NaSr3RuO6 (R-3c): theory against experiment

### Volume
| source | value | notes |
|---|---|---|
| r²SCAN | 14.01 Å³/atom | calculated |
| expt. | 13.94 Å³/atom | diffraction |